Simulation summary

Compound & Space group & System & measured & Functional & Remark & Theoretical energy band gap [eV] \\
\hline
W4NbC5 & I4/mmm & - & - & r²SCAN & - & 0.00 \\
Mo4S3Te5 & Pm & (001)-plane biaxial strain: +1.5% & - & PBE+D3(BJ) & - & 0.48 \\
In5AlAs6 & P3m1 & -2.25% biaxial strain in the (0001) plane & - & LDA & - & 0.00 \\
SiO2 (silicon(IV) oxide) & Imma & (100)-plane biaxial strain: +0.8% & unstrained SiO2 (amorphous, fused silica): band gap 8.9 eV & revPBE+D3(BJ) & - & 5.47 \\
MgCd2HgTe4 & Pm & shear strain of +1.12% between the [010] and [100] directions & - & HSE06@PBE & - & 1.39 \\
K3AgCr2O8 & P-3m1 & constrained to the K3NaCr2O8 lattice & - & HSE06 & - & 3.47 \\
chalcopyrite silver aluminium diselenide & - & (110)-plane biaxial strain: +3% & unstrained AgAlSe2 (I-42d): band gap 2.7 eV (powder, diffuse reflectance) & PBE+D3(BJ) & - & 1.13 \\
CdMg3S4 & P3m1 & - & - & PBE+D3 & - & 2.18 \\
In3GaSe4 & - & ultrathin sheet & - & HSE06@PBE & - & 2.10 \\
Pb2HfSnO6 & Pmm2 & - & - & LDA & - & 2.11 \\
HfSi5Ge6 & Cm & - & - & HSE06 & - & 0.20 \\
HfTi2N3 & P-3m1 & - & - & LAK & - & 0.00 \\
PbSc2B2O7 & R32 & [0001] axis strained uniaxially by -1% & - & PBE & - & 4.11 \\
cubic yttrium(III) hydride & - & - & YH3 (hexagonal, P-3c1): band gap 2.6 eV & AM05 & - & 0.00 \\
Sn2GeSiO8 & Pmmm & (100)-plane biaxial strain: +2% & - & rSCAN & - & 1.84 \\
MoSSe & P-6m2 & P-6m2 order with 30% unlike pairs & MoSSe (P3m1): optical gap 1.78 eV (film, 1 layer, 0 K, photoluminescence of the neutral exciton) & HSE06@PBE & - & 1.20 \\
GaAlAsSb & P3m1 & - & - & HSE06 & - & 0.94 \\
MgZnO2 & Fmm2 & - & MgZnO2 (alloy, P63mc): band gap 4.5 eV (film) & HSE06@PBE & - & 3.58 \\
Au2PbGeSe4 & I-4 & - & - & r²SCAN & - & 0.34 \\
Ga4Al2N3P3 & P3m1 & (0001)-plane biaxial strain: +2% & - & PBE+D3(BJ) & - & 0.00 \\
Hf4Co7Ge6 & Im-3m & shear strain of +1.5% between the [110] and [001] directions & - & PBEsol & - & 0.00 \\
Tl2BiSbSe4 & C2/m & +2% equibiaxial strain in (010), other strain components zero & - & HSEsol & doubtful: the gap is so narrow that the bands may be crossed or inverted & 0.13 \\
V2Al5 & P4/mbm & ε = +1% along [100], all other strain components zero & - & LDA & - & 0.00 \\
MoNbAg2Al4 & Pmm2 & (100)-plane biaxial strain: -0.8% & - & PBEsol & - & 0.00 \\